Computed values

Formula & Symmetry & System & Method & Remark & Theoretical VBM–CBM gap [eV] & lab value \\
\hline
Ag2PdO2 & Immm & - & HSE06 hybrid DFT & - & 1.14 & - \\
Mg2BaSb2 & P-3m1 & (10-11)-oriented surface, 7.4 Å film & DFT (PBE) & - & 0.92 & - \\
GeSi2N4 & Pm & - & DFT-LDA & - & 3.47 & - \\
SnTiSr2O6 & Fm-3m & - & GW (G0W0 from PBE) & - & 4.83 & - \\
InCuS2 & P63/mmc & (11-20)-oriented surface, 3.9 Å film & DFT (PBE) & - & 1.82 & bulk InCuS2 (tetragonal, I-42d): band gap 1.5 eV (direct) \\
GaCoNa2O4 & C2/m & (0 1 0)-oriented surface, 5.9 Å film & HSE06 hybrid DFT & - & 3.00 & - \\
Zr5HfN8 & R-3m & - & HSE06@PBE & - & 1.79 & - \\
CuInPI & R3m & (11-20) surface, 6.2 Å film & HSE06+D4 & - & 1.46 & - \\
Si2CGe & P3m1 & (11-20)-oriented surface, 6.9 Å film & DFT (PBE) & doubtful: the gap is so narrow that the bands may be crossed or inverted & 0.11 & - \\
In4P3As & Amm2 & - & DFT (PBE) & doubtful: the gap is so narrow that the bands may be crossed or inverted & 0.13 & - \\
CdMgSSe & R3m & (11-20) surface, 8.3 Å film & DFT-LDA & - & 2.02 & - \\
PdCo3 & Pmmm & (1 1 0)-oriented surface, 4.1 Å film & DFT (PBEsol) & - & 0.00 & - \\
Pb2SeTe & R-3m & (11-20)-oriented surface, 4.4 Å film & HSE06 hybrid DFT & - & 1.86 & bulk PbSe0.5Te0.5 (alloy, Fm-3m): band gap 0.3 eV (300 K, optical gap) \\
CdS & P63mc & (10-10) surface, 3.6 Å film & HSE06 hybrid DFT & - & 2.88 & bulk CdS (phase not stated): band gap 2.4 eV (bulk macrocrystals) \\
AlN & - & (10-10)-oriented surface, 10.8 Å film & RPBE & - & 2.70 & bulk AlN (wurtzite, P63mc): band gap 5.9 eV (300 K) \\
luzonite-type Ga3InP4 & - & - & DFT-LDA & - & 1.06 & - \\
CsNaF2 & R-3m & (11-20) surface, 5.7 Å film & HSEsol & - & 5.60 & - \\
Pb2Cs2Cl3I3 & Pmmm & - & HSE06 hybrid DFT & - & 1.94 & - \\
Pb & Fm-3m & - & DFT (PBEsol) & - & 0.00 & band gap 0 eV (a metal, no gap) \\
CdZnO2 & R3m & - & HSE06 hybrid DFT & - & 1.39 & - \\
SnPb3O4 & Pm & nanosheet, 2 layers & DFT-LDA & - & 1.61 & - \\
Zn6SeTe5 & C2 & - & HSE06@PBE & - & 2.09 & - \\
InSbTe3 & - & sheet & vdW-DF-cx & - & 0.24 & - \\
Sb8SeSTe10 & P-1 & - & HSE06 hybrid DFT & doubtful: the step to a band edge, which was taken from another method's bands, may not hold here & 0.00 & - \\
Pt2Mo-type Ni2V & - & (0 0 1)-oriented surface, 11.3 Å film & DFT (PBEsol) & - & 0.00 & - \\
ZnSrPF & P4/nmm & - & PBE0@PBE & - & 2.41 & - \\
NbLuS6 & Pm & nanosheet, 2 layers & DFT-LDA & - & 0.00 & - \\
TlCsClBr & P4mm & - & HSE06@PBE & - & 3.69 & - \\
WP & - & (100) thin film, about 9 Å thick & PW91 & - & 0.00 & - \\
LiSi2N3 & Cmc21 & - & HSE06@PBE & - & 6.53 & band gap 6.4 eV (powder) \\
GaIn2Sc3N6 & P3m1 & - & DFT (PBEsol) & - & 0.96 & - \\
hexagonal ZnS & - & (10-10)-oriented surface, 16.2 Å film & DFT-LDA & - & 2.23 & bulk ZnS (2H, P63mc): band gap 3.91 eV (2 K, gap at Gamma) \\